Calculated properties

1. hafnium disulphide [P6$_3$mc], neutral S vacancy defect (VS) (site 1 of 2), hafnium-rich, 24 atoms/cell: PBE+D3(BJ) defect formation enthalpy ΔH$_f$ 1.76 eV
2. Al$_2$PAs [P$\bar{4}$m2], neutral As vacancy defect (VAs), 32-atom simulation cell, with respect to the elemental phases: DFT (LDA) (remark: doubtful: it includes the strain energy of another functional's geometry) defect formation enthalpy ΔH$_f$ 3.98 eV
3. scheelite-type yttrium arsenate, (001) slab, 11.1 Å slab: HSE06@PBE electron affinity (EA) 2.87 eV
4. 4H-zinc(II) selenide, (10$\bar{1}$0) slab, 10.4 Å slab: DFT-r2SCAN E$_{surf}$ 0.50 J/m2 [expt.: ZnSe (F-43m): surface energy = 0.6 J/m² ((110) face, fracture energy, fracture experiments)]
5. Nb [Im-3m], (110) surface, 11.5 Å film: DFT-PBE work function Φ 4.62 eV [expt.: work function = 4.33 eV ((110) face, photoelectric)]
6. Cd5SSe4 [R3m], (11-20) surface, 4.3 Å film: SevenNet-l3i5 (machine-learned potential) E$_{surf}$ 0.22 J/m2
7. aluminum arsenide: TPSS atomic volume 23.2 Å^3/atom [expt.: volume = 22.67 Å³/atom (diffraction)]
8. ZrTiGe$_2$Si$_2$ [F222], neutral Zr-on-Ti antisite defect (ZrTi), 36-atom simulation cell, with respect to the elemental phases: DFT-PBE defect formation enthalpy ΔH$_f$ -0.33 eV